First-principles data

According to DFT (PBEsol), the neutral V(Al) defect (site 2 of 4) in Ga4Al4P7As in P3m1 (48-atom host supercell) has an average outward relaxation of the first-neighbor shell around the defect of -0.180 Å and a largest displacement magnitude among host-lattice atoms of 0.205 Å. According to HSE06 hybrid DFT, a sheet of graphite (C) in P63/mmc (2 layers) (remark: doubtful) has a vacuum work function of 4.3 eV. As measured, C (graphene, P63/mmc) has a work function of 4.39 eV (monolayer, threshold X-PEEM).